DFT results

formula & symmetry & system & functional & remark & result & measured \\
\hline
C14H24Ge2 & C2/m & - & r2SCAN+D3(BJ)-ATM+SOC & doubtful & mh* (harmonic average over directions) 2.717 m₀ & - \\
Sc5Sn3 & P63/mcm & - & DFT (PBEsol) & - & V/N 22.7 A^3/atom & volume = 22.85 Å³/atom (diffraction) \\
Mg4ZnS4Se & R3m & - & r2SCAN meta-GGA & - & CBM effective mass 0.22 m₀ & - \\
Mg-Sc-Ni compound MgSc2Ni & P4/mmm & - & RPA@PBEsol & doubtful: it includes the strain energy of another functional's geometry & ΔHf -0.28 eV/atom & - \\
Ce-Li-Au compound CeLi2Au3 & P4/mmm & - & PBEsol+U & - & V/N 17.1 A^3/atom & - \\
Cr2PdTe6 & P-31m & +1% uniaxial strain along [11-20], other dimensions held & OFR2 & - & magnetic moment per atom 0.58 Bohr magnetons per atom & - \\
KVHFBr2 & Pmmm & constrained to the KVHFCl2 lattice & DFT (PBEsol) & - & avg. NN distance rNN 2.249 Å; mean first-shell distance at the Br site 2.414 Å & - \\
Cd3SeTe2 & P-3m1 & - & vdW-DF3-opt2 & - & density of states N(E) averaged over approximately EF ± 0.2 eV 0.420 states/eV per atom & - \\
Al4GaN5 (aluminum gallium nitride) & I-4 & - & HSE06 hybrid DFT & - & theoretical band-gap energy 4.62 eV & - \\
Cd5Pb2Se7 (cadmium lead selenide) & R3m & - & AM05 & doubtful & mh* (harmonic average over directions) 1.586 m₀ & - \\
NaFeO3 & R-3 & - & HSE06 hybrid DFT & - & theoretical band-gap energy 2.49 eV & - \\
chalcopyrite CuInSe2 & - & [001]–[100] shear strain: +5.4% & HSE06 hybrid DFT & - & theoretical minimum direct band gap 0.653 eV & unstrained CuInSe2 (I-42d): band gap = 1.0 eV \\
SnPb5S3Te3 & Cm & - & HSE06 hybrid DFT & - & theoretical minimum direct band gap 0.874 eV & - \\
PbHg4SeTe4 & Imm2 & - & optB88-vdW & - & CBM effective mass 0.34 m₀ & - \\
SnGe3Te4 & Pmmm & - & DFT-LDA & - & V/N 27.0 A^3/atom & - \\
Rb2AgTlF6 (rubidium silver thallium fluoride) & C2/m & - & DFT (PBEsol) & - & V/N 18.0 A^3/atom & - \\
LaRuIrAsP & C222 & - & optB86b-vdW & - & ΔHf -0.86 eV/atom & - \\
MgSn2O3 (magnesium tin oxide) & C2/m & - & r2SCAN+rVV10 & - & theoretical band-gap energy 1.90 eV & - \\
CaRhCoP2 (calcium rhodium cobalt phosphide) & I-4m2 & at 16 GPa & HSE06 hybrid DFT & - & magnetic moment per atom 0.20 Bohr magnetons per atom & - \\
GeS2 & P63/mmc & - & r2SCAN+D3(BJ) & doubtful & unit cell dimension c 11.28 Å & - \\
TaNbS (tantalum niobium sulfide) & P4mm & - & r2SCAN+D3(BJ) & - & density of states N(E) averaged over approximately EF ± 0.2 eV 0.535 states/eV per atom & - \\
CuHg2InS4 (copper mercury indium sulfide) & Cm & -3.6% equibiaxial strain in (100) & r2SCAN meta-GGA & - & E_strained − E_unstrained 19.94 meV per atom; mean in-plane stress (negative in compression) -3.754 GPa & - \\
Sm-Fe-Ga compound SmFeGa & P4/nmm & constrained to the SmFeSi lattice & DFT (PBEsol) & - & density of states N(E) averaged over approximately EF ± 0.2 eV 4.089 states/eV per atom; spin polarization around the Fermi energy 52.06 %; largest on-site spin moment 5.592 μB & - \\
C4H6N2Se3 & P21/c & - & HSE12 & - & theoretical minimum direct band gap 3.566 eV; mh* (harmonic average over directions) 4.487 m₀ & - \\
Pt-Cu-Ni compound Pt3CuNi4 & Pmm2 & - & EAM (force field) & - & K0 195 GPa & - \\
Ti-Nb-Cu-Al compound TiNbCu4Al2 & P4/mmm & - & r2SCAN meta-GGA & - & lattice parameter a 2.843 Å; unit cell dimension c 27.10 Å; volumetric mass density 6.809 g/cm^3; avg. NN distance rNN 2.577 Å; minimum first-shell distance around Ti 2.706 Å; longest Ti–X distance (X = first-shell neighbor) 2.843 Å & - \\
Cd3Mg2Se5 (cadmium magnesium selenide) & Imm2 & - & r2SCAN0 & - & theoretical band-gap energy 3.08 eV & - \\
MgVN2 (magnesium vanadium nitride) & R-3m & antiferromagnetic order between adjacent (11-20) planes & r2SCAN meta-GGA & - & theoretical band-gap energy 0.00 eV & - \\
NaLi2AcP2 & P-3m1 & - & PET-OMat-S (machine-learned potential) & - & ΔHf -0.91 eV/atom & - \\
TlCdCrBr6 (thallium cadmium chromium bromide) & P312 & - & HSE06 hybrid DFT & - & theoretical band-gap energy 2.49 eV & - \\
Ba2Cu3 & R-3m & - & r2SCAN meta-GGA & - & ΔHf 0.07 eV/atom & - \\
SrWPO2 & P4/mmm & at 4 GPa & vdW-DF-cx & - & V/N 15.2 A^3/atom & - \\